Calculated properties

In₂Sc₂Cd₂O₇N [Pm, no. 6], middle pair; GGA-PBEsol; closest separation of the N atom pair: 3.499 Å
SnSiGe2 [P3m1], Ta substituting for Sn (site 3 of 3), 1 in 9; GGA-PBEsol; computed E_LUMO − E_HOMO: 0.000 eV
CaCo₂As₂, (101) thin film, about 11 Å thick (on the ordered crystal's own axes), with Sb for the outermost As; GGA-PBEsol; vacuum work function: 4.49 eV
LiCaGaAs2 [P3m1], (11-20) surface, 4.2 Å film; GGA-PBEsol; E_vac − E_VBM: 4.40 eV
kotulskite (PdTe) [P63/mmc], Ag substituting for Pd, 1 in 16; r²SCAN; density of states within about 0.4 eV of the Fermi energy: 0.499 states/eV per atom
rock-salt cadmium sulfide, (001) surface plane, 10.8 Å film; GGA-PBEsol; computed Eg (direct): 1.507 eV [measured: bulk CdS (hexagonal, P63mc): band gap 2.42 eV]
WAl₂ [Cmmm, no. 65]; GGA-PBE; density of states within about 0.2 eV of the Fermi energy: 0.573 states/eV per atom
magnesium oxide (MgO); revPBE+D3(BJ); average volume per atom: 9.4 Å3/atom [measured: volume 9.34 Å³/atom (diffraction)]
lithium bismuthate (LiBiO₃) [R3̄c, no. 167], (112̄0) surface plane, 5.4 Å film; GGA-PBEsol; ⟨dNN⟩: 1.990 Å; extent of the slab's atomic coordinates along the surface normal: 4.644 Å; min. internuclear distance: 1.919 Å
L12 VPt₃; BLYP; net magnetic moment μ: 0.33 μ_B/atom [measured: saturation moment per atom 0.025 μB (4.2 K, high-field magnetization to 150 kOe)]
ordered Mg₀.₅Zn₀.₅Se [P4/mmm, no. 123]; PET-OMat-S (machine-learned potential); average volume per atom: 20.2 Å3/atom
TaIn₃ [P4/mmm, no. 123]; GGA-PBEsol (remark: doubtful: the cell and its end members may not have kept one structure); mixing enthalpy (reference states: Ta and In, both in space group Im3̄m): 247.6 meV atom⁻¹
PtNiGeSi [Pmn2₁, no. 31], (100) surface plane, 7.1 Å film; GGA-PBEsol; vacuum work function: 4.82 eV
ordered Cd₀.₅Hg₀.₅Te [P3m1, no. 156], neutral Cd vacancy (V_Cd), 36-atom cell; r²SCAN; average outward breathing displacement of the defect's nearest neighbours: -0.251 Å; displacement d_max of the most displaced host atom: 0.307 Å
Li₂Sr₂CTe [Pmn2₁, no. 31]; HSE06@PBE; computed bandgap: 1.18 eV
Fe₃Ni₄ [C2/m, no. 12], (001) surface plane, 17.4 Å film; GGA-PBE; density of states within about 0.2 eV of the Fermi energy: 0.992 states/eV per atom; spin polarization near the Fermi level: -65.60 %; maximum local spin moment: 2.678 μB
Zn2STe [R3m], neutral Zn-on-Te antisite, 28-atom cell, from the pure elements; r²SCAN; energy of formation: 3.02 eV
TaSnSe₄ [P2/m, no. 10]; optB86b-vdW; computed bandgap: 0.00 eV
MgFeF₄ [Cmmm, no. 65]; GGA-PBEsol; maximum local spin moment: 3.418 μB
Al₂Bi₂Te₃ [R3̄m, no. 166], substitutional Se impurity at the Te site (Se_Te) (3-fold site), 1 in 12; PET-OMat-S (machine-learned potential); ΔE_sub: -0.53 eV
PbCdSeTe [R3m, no. 160], substitutional Sb impurity at the Te site (Sb_Te), under +3% of biaxial strain in the (0001) plane (on the ordered crystal's own axes), 1 in 7; GGA-PBEsol; lattice constant a: 4.401 Å; unit-cell parameter c: 20.04 Å; avg. dopant–NN distance (6 neighbors): 3.063 Å; relative variation of the volume per atom: -0.700 %
Pt3Hg [Pm-3m], (111) surface, 4.6 Å film; r²SCAN; computed bandgap: 0.00 eV
gallium phosphide (GaP) [I4̄m2, no. 119], substitutional Sn impurity at the Ga site (Sn_Ga), under +2.4% of biaxial strain in the (001) plane, 1 in 16; PET-OMat-S (machine-learned potential); ΔE_sub: 1.06 eV
B1 lithium hydride, (001) surface plane, 4.0 Å film; rSCAN; electron affinity (EA): 1.74 eV